Calculated properties

When HfMnCoPt in Pmmm is calculated with r²SCAN (remark: doubtful: it relaxed to a cell whose proportions differ from the given one's by over 8%; without LO-TO splitting), the highest-frequency Γ mode without LO–TO splitting is 232 cm-1.
We ran GGA-PBEsol on monoclinic GdIn4 in #11 (remark: without LO-TO splitting) and found that its highest-frequency Γ mode without LO–TO splitting is 140 cm-1.
We ran PET-OMat-S (machine-learned potential) on rhombohedral Al2As5B2Ga in #160 (remark: without LO-TO splitting) and found that its highest-frequency Γ mode without LO–TO splitting is 619 cm-1.
We ran MACE-MPA-0 (machine-learned potential) on tetragonal Au4GaMg3 in #123 (remark: without LO-TO splitting) and found that its highest-frequency Γ mode without LO–TO splitting is 251 cm-1.
We ran EAM (force field) on MoPd7Pt in Imm2 (remark: without LO-TO splitting) and found that its highest-frequency Γ mode without LO–TO splitting is 191 cm-1.
We ran MACE-MPA-0 (machine-learned potential) on hexagonal lanthanum oxysulfide (ε_biax = +4.5% in the (0001) plane) (remark: without LO-TO splitting) and found that its highest-frequency Γ mode without LO–TO splitting is 407 cm-1.
We ran PET-OMat-S+D3(BJ) (machine-learned potential) on rhombohedral Ga2SSe in #160 (ε_biax = +1% in the (0001) plane) (remark: without LO-TO splitting) and found that its highest-frequency Γ mode without LO–TO splitting is 321 cm-1. In the lab, unstrained GaSe0.5S0.5 (alloy, layered hexagonal, P63/mmc) shows a highest zone-centre phonon of 340 cm⁻¹ (Raman spectroscopy).
We ran PET-OMat-S (machine-learned potential) on tetragonal CCrN2W2 in #139 (remark: without LO-TO splitting) and found that its highest-frequency Γ mode without LO–TO splitting is 611 cm-1.